Calculated properties

At the DFT-r2SCAN level, LaCuZn4 in P-6m2 shows a G-modulus of 42 GPa and an E-modulus of 110 GPa. According to band alignment in G0W0 (on r²SCAN's bands), zinc aluminate spinel (100) in Fd-3m has a G₀W₀ ionization energy (IE) of the lowest-energy facet of 8.40 eV and a G0W0 electron affinity of the most stable surface of 1.14 eV. At the DFT-HSE06 level, Mg2ZnO3 in C2/m shows a computed band gap of 5.01 eV. According to DFT-r2SCAN, La2MgAl2O7 in P-421m has a G-modulus of 51 GPa and an E-modulus of 134 GPa. According to DFT-r2SCAN, Zr2CoGa8 in P4/mmm has a ρ of 7.41 g/cm^3, a formation energy with respect to competing phases of 9 meV/atom, an energy of cohesion of 3.97 eV atom⁻¹ and a DOS(EF) of 0.36 per eV per atom. At the DFT-r2SCAN level, CoIr14Ga16 in Fm-3m shows a net magnetization of 0.00 Bohr magnetons per atom. According to r²SCAN+rVV10, Cd14SnTe16 (103) in I-42m (remark: perhaps lowered by a distortion) has a surface energy σ of 0.36 J/m2. According to DFT-r2SCAN, Sc2SiAs in Cmcm has a bulk modulus of 95 GPa. At the DFT-r2SCAN level, Mn2CoSn3 (001) in Cmmm shows a surface energy σ of 0.86 J/m2. According to DFT-r2SCAN, tungsten disilicide in C2/c (remark: with spin-orbit coupling) has a formation energy with respect to competing phases of 51 meV/atom. At the the study of a defect in DD-RSH-CAM (with r²SCAN's lattice and size correction) level, interstitial H in RbLiO in Pnma shows a ΔE_form(H_i, q = +1, EF = E_VBM) from DD-RSH-CAM with a H2(g) reservoir of -3.29 eV. According to DFT-HSE06, Y2ScIrS6 in P21/c has a computed band gap of 1.80 eV. At the evGW0 from r²SCAN level, Li6Be2O5 in P-1 shows a lowest direct quasiparticle bandgap at the evGW₀ level of 8.93 eV. According to r²SCAN+U, TiO2 in I4/mmm has a bulk modulus of 102 GPa. In the lab, TiO2 (rutile, P42/mnm) shows a bulk modulus of 210 GPa (298 K). At the r²SCAN+rVV10 level, RbLiZnS2 in I-4m2 shows a G-modulus of 24 GPa and an E-modulus of 59 GPa. At the r²SCAN+rVV10 level, Sr2CuGa2As3 in P-6m2 shows a bulk modulus of 62 GPa. At the DFT-r2SCAN level, NaHf4Al3C5Sb2 in P63/mmc shows a mean atomic volume of 15.0 Å3/atom. According to DFT-r2SCAN, germanium tetrafluoride in Cmce has a bulk modulus of 26 GPa. According to DFT-r2SCAN, zincblende beryllium sulfide (110) has a valence band maximum below the vacuum level of 6.74 eV. According to DFT-HSE06, r-boron nitride in R3m has a computed minimum vertical gap between the valence and conduction bands of 6.10 eV. As measured, BN (hexagonal (h-BN), P63/mmc) has a smallest direct gap of 6.4 eV (film, 300 K, photocurrent spectroscopy). At the DFT-r2SCAN level, Lu6Zr13N20 in R-3m shows a net magnetization of 0.00 Bohr magnetons per atom. According to derived from HSE06, and from a hydrogen-like model (on r²SCAN's band mass), and from the study of a defect (r²SCAN, against HSE06's band edges), interstitial H in spinel MgIn2O4 in Fd-3m has a formation energy of H⁺ with the Fermi level at the H donor level of 1.96 eV. At the DFT-HSE06 level, Y4Al3Cr3F30 in R-3 shows a computed band gap of 5.50 eV. At the DFT-r2SCAN level, Ba2SrSi4 in P42/mnm shows a G-modulus of 22 GPa and an E-modulus of 55 GPa.